{"formula": "Al1 Ga1 In1 P3", "sg": "P3m1, No. 156", "xc": "DFT (PBE)", "lattice parameter a [Å]": 3.998, "lattice parameter c [Å]": 9.810, "mass density [g/cc]": 3.722, "⟨d_NN⟩ [Å]": 2.407, "shortest In nearest-neighbour distance [Å]": 2.508, "longest In bond length in the first coordination shell [Å]": 2.577}
{"formula": "zinc blende beryllium monosulfide", "case": "-1% uniaxial strain along [001]", "xc": "PBEsol+D3(BJ)-ATM", "average volume per atom [Å³ per atom]": 13.8}
{"formula": "Hf1 La2 O6 Pb1", "sg": "R-3, No. 148", "case": "at 2 GPa", "xc": "DFT (PBE)", "lattice parameter a [Å]": 6.176, "lattice parameter c [Å]": 14.71, "mass density [g/cc]": 7.787, "⟨d_NN⟩ [Å]": 2.187, "shortest Pb nearest-neighbour distance [Å]": 2.538, "longest Pb bond length in the first coordination shell [Å]": 2.538}
{"formula": "Al4 Ga1 P5", "sg": "R3m, No. 160", "xc": "DFT (PBE)", "average electron effective mass [m_0]": 0.35}
{"formula": "Al1 As3 Ga2", "sg": "I-4m2, No. 119", "case": "+3% biaxial strain in the (001) plane", "xc": "GFN1-xTB (tight binding)", "average volume per atom [Å³ per atom]": 23.8}
{"formula": "Ag1 Ir1 Mo1 W1", "sg": "Pmm2, No. 25", "case": "+1.6% uniaxial strain along [100]", "xc": "DFT-LDA", "density of electronic states g(E) within roughly 0.2 eV on either side of the Fermi level [states/eV per atom]": 0.682, "mean magnitude of the group velocity on the Fermi surface [10⁵ m/s]": 3.930, "strain-induced change in total energy [meV/atom]": 4.553, "uniaxial stress (tension positive) [GPa]": 6.452}
{"formula": "Cd3PBi", "sg": "Cmme", "case": "at 0.5 GPa", "xc": "DFT (PBEsol)", "lattice parameter a [Å]": 7.637, "b [Å]": 10.59, "lattice parameter c [Å]": 6.316, "mass density [g/cc]": 7.505, "⟨d_NN⟩ [Å]": 2.688, "shortest Bi nearest-neighbour distance [Å]": 3.005}
{"formula": "VWS4", "sg": "Cm", "xc": "r2SCAN+rVV10", "density of electronic states g(E) within roughly 0.2 eV on either side of the Fermi level [states/eV per atom]": 0.446}
{"formula": "Al2 As4 Ga3 P1", "sg": "R3m, No. 160", "case": "+1% uniaxial strain along [0001]", "xc": "GFN1-xTB (tight binding)", "strain-induced change in total energy [meV/atom]": 0.703, "uniaxial stress (tension positive) [GPa]": 0.985}
{"formula": "monoclinic hafnium dioxide", "case": "+3% uniaxial strain along [100], other dimensions held", "xc": "HSE06@PBE", "computed lowest direct bandgap [eV]": 5.790, "measured": "unstrained HfO2 (monoclinic, P21/c): smallest direct gap = 5.61 eV (powder, 300 K, diffuse reflectance)"}
{"formula": "Fe2 Pd1 Pt1", "sg": "P4/mmm, No. 123", "case": "spins alternating (110) planes", "xc": "DFT (PBEsol)", "average volume per atom [Å³ per atom]": 13.2}
{"formula": "Ge1 Sn1 Te2", "sg": "Cm, No. 8", "case": "-1.5% biaxial strain in the (100) plane, other dimensions held", "xc": "DFT-LDA", "⟨d_NN⟩ [Å]": 2.894, "longest Te bond length in the first coordination shell [Å]": 3.171}
{"formula": "rock-salt ScBi", "sg": "Fm-3m", "case": "+0.5% uniaxial strain along [111]", "xc": "DFT (PBE)", "average volume per atom [Å³ per atom]": 27.7}
{"formula": "Bi3 Ge1 Sb1 Te7", "sg": "P3m1, No. 156", "xc": "DFT-LDA", "hole effective mass m_h* harmonically averaged over directions [m_0]": 0.081}
{"formula": "BaLa2Zr", "sg": "P-6m2", "xc": "DFT (PBEsol)", "computed band gap [eV]": 0.00}
{"formula": "Ga3AlP2As2", "sg": "Pmm2", "case": "+1% uniaxial strain along [001]", "xc": "PET-OMat-S (machine-learned potential)", "average volume per atom [Å³ per atom]": 22.3}
{"formula": "Al3AsSb2", "sg": "Imm2", "case": "-2% biaxial strain in the (001) plane", "xc": "PET-MAD-S 1.6 (machine-learned potential)", "average volume per atom [Å³ per atom]": 26.6}
{"formula": "SrPbO3", "sg": "I4/mcm", "xc": "DFT (PBEsol)", "remark": "doubtful: the gap is so narrow that the bands may be inverted", "average electron effective mass [m_0]": 0.19}
{"formula": "Hg1 Te2 Zn1", "sg": "R-3m, No. 166", "case": "on the lattice of CdZnTe2", "xc": "r2SCAN meta-GGA", "density of electronic states g(E) within roughly 0.2 eV on either side of the Fermi level [states/eV per atom]": 0.557, "mean magnitude of the group velocity on the Fermi surface [10⁵ m/s]": 6.042}
{"formula": "CaZnW2O8", "sg": "P2", "xc": "DFT-LDA", "average electron effective mass [m_0]": 3.21}
{"formula": "hexagonal caesium magnesium chloride", "xc": "r2SCAN+rVV10", "hole effective mass m_h* harmonically averaged over directions [m_0]": 1.842}
{"formula": "B1 In1 Sb2", "sg": "P3m1, No. 156", "xc": "DFT-LDA", "remark": "doubtful: it includes the strain energy of another functional's geometry", "heat of formation [eV/atom]": 0.45}
{"formula": "O2 Sn1 Zn1", "sg": "P4mm, No. 99", "xc": "vdW-DF2", "heat of formation [eV/atom]": -1.47}
{"formula": "Al9 Cr1 Mn1 Zn1", "sg": "P-6m2, No. 187", "xc": "DFT (PBE)", "density of electronic states g(E) within roughly 0.4 eV on either side of the Fermi level [states/eV per atom]": 0.516, "spin polarization around the Fermi energy [%]": -29.47, "max. atomic spin moment m_s [μ_B]": 1.587}
{"formula": "Li3FeN2", "sg": "Ibam", "case": "+0.5% uniaxial strain along [010]", "xc": "PET-OMat-S (machine-learned potential)", "strain-induced change in total energy [meV/atom]": 0.147, "uniaxial stress (tension positive) [GPa]": 1.047}
{"formula": "W3VS8", "sg": "Imm2", "xc": "PBE+D3(BJ)", "heat of formation [eV/atom]": -0.95}
{"formula": "Hf1 Ni3", "sg": "R-3m, No. 166", "xc": "DFT-LDA", "remark": "doubtful: it includes the strain energy of another functional's geometry", "heat of formation [eV/atom]": -0.58, "measured": "Hf1 Ni3 (P63/mmc): formation enthalpy = -200 kJ/mol"}
{"formula": "La2 Mn1 Pd1 Si2", "sg": "P21/c, No. 14", "xc": "DFT (PBE)", "max. atomic spin moment m_s [μ_B]": 2.990}
{"formula": "Mo3 N4 W1", "sg": "P3m1, No. 156", "case": "-1.6% biaxial strain in the (0001) plane", "xc": "DFT-LDA", "(0001) out-of-plane strain [%]": 0.950}
{"formula": "Zn2HfSiO6", "sg": "P21/c", "xc": "SevenNet-0 (machine-learned potential)", "average volume per atom [Å³ per atom]": 10.0}
{"formula": "NaFeO2", "sg": "C2/m", "case": "+0.5% biaxial strain in the (100) plane", "xc": "WC+U", "max. atomic spin moment m_s [μ_B]": 4.166, "measured": "unstrained NaFeO2 (β, Pna21): ordered moment = 4.2 μB (for Fe, 290 K)"}
{"formula": "In1 N2 Sc1", "sg": "P4/mmm, No. 123", "xc": "DFT (PBEsol)", "heat of formation [eV/atom]": -0.89}